First-principles data

akimotoite (MgSiO3) in R-3, -1.5% biaxial strain in the (11-20) plane by r2SCAN meta-GGA -> V/N 8.6 Å3/atom; vs measured: unstrained MgSiO3 (R-3): volume = 8.75 Å³/atom (diffraction)
Fe$_2$Ir$_4$Au$_3$ in C2/m by DFT (PBEsol) -> volumetric mass density 18.71 g/cc, average nearest-neighbor distance ⟨d$_{NN}$⟩ 2.661 Å, unit-cell parameter a 8.606 Å, lattice parameter b 3.912 Å, unit-cell edge length c 8.169 Å, β (conventional cell) 108.2 degrees
Zn$_2$Cd$_4$Se$_3$Te$_3$ in Cm by GLLB-SC -> electron band mass 0.09 m_e
monoclinic ordered W0.5Mo0.5PSb in Cm, no. 8, -1.2% biaxial strain in the (001) plane by r2SCAN meta-GGA -> unit-cell parameter a 11.90 Å, lattice parameter b 3.246 Å, unit-cell edge length c 5.495 Å, volumetric mass density 9.160 g/cc, average nearest-neighbor distance ⟨d$_{NN}$⟩ 2.495 Å, shortest bond length from W to its first coordination sphere 2.477 Å
NiAs-type ScTe in P63/mmc, -1.5% biaxial strain in the (10-10) plane by DFT (PBEsol) -> V/N 24.1 Å3/atom
Pb$_2$CGe in R3m, +0.75% [0001] uniaxial strain by DFT (PBEsol) -> D(E) averaged from about 0.2 eV below to about 0.2 eV above E$_F$ 0.270 states/eV per atom, Fermi-surface average of v$_F$ 5.650 10⁵ m/s, strain energy per atom 0.349 meV per atom, longitudinal stress in uniaxial tension (+) or compression (−) 0.522 GPa
MgNb$_2$B$_6$ in P6/mmm by PET-MAD-S 1.6 (machine-learned potential) -> V/N 9.2 Å3/atom
MnCoB2 in Pmc21, at 6 GPa by DFT (PBEsol) -> distance from cobalt to the furthest atom in its first coordination sphere 2.123 Å, volume strain ε$_V$ -1.892 %
Nb$_2$Cr$_3$Mo$_4$ in P$\bar{3}$m1 by r2SCAN meta-GGA -> V/N 14.7 Å3/atom
CrCoPt$_2$ in P4/mmm, biaxially strained by +3% in the (001) plane by HSE06 hybrid DFT (remark: doubtful: the cells may be in different spin or electronic states, so their differences needn't come from the stated change) -> V/N 14.7 Å3/atom; vs measured: unstrained CrCoPt2 (P4/mmm): volume = 13.66 Å³/atom (diffraction)
ScTaRu in Pmmm by PET-OMat-S (machine-learned potential) -> incompressibility 153 GPa
RbSr$_2$BiO$_5$ in Immm by evGW0@r²SCAN -> calculated electronic band gap 3.49 eV
wurtzite GaAs in P63mc, +3.6% shear strain between [0001] and [1-100] by r2SCAN meta-GGA -> median photon energy hν for optical transitions 4.139 eV, strain energy per atom 3.484 meV per atom, shearing stress (τ) 1.367 GPa
Pb$_2$CdZnSe$_4$ in Pmmm by HSE06 hybrid DFT -> calculated electronic band gap 0.00 eV
ordered Ta$_{0.2}$Nb$_{0.8}$ in C2/m by DFT (PBEsol) -> lowest zone-center optical phonon frequency (negative if imaginary) 80.61 1/cm
TaIn2 in P6222, on the lattice of TaSn2 by r²SCAN+SOC -> D(E) averaged from about 0.2 eV below to about 0.2 eV above E$_F$ 0.643 states/eV per atom